| Compound | Space group | System | observed | Method | Bulk elastic modulus [GPa] |
|---|---|---|---|---|---|
| Mg3Ge9B36C | R3m, no. 160 | - | - | PBEsol | 154 |
| Sc5Co4Ag | P4/mmm | no spin | - | r2SCAN | 115 |
| B2 DyZn | - | - | - | r2SCAN | 65 |
| SrFe2As2 (strontium iron arsenide) | I4/mmm, no. 139 | - | bulk modulus = 63.63 GPa (powder, 295 K, synchrotron X-ray diffraction in helium) | r2SCAN | 61 |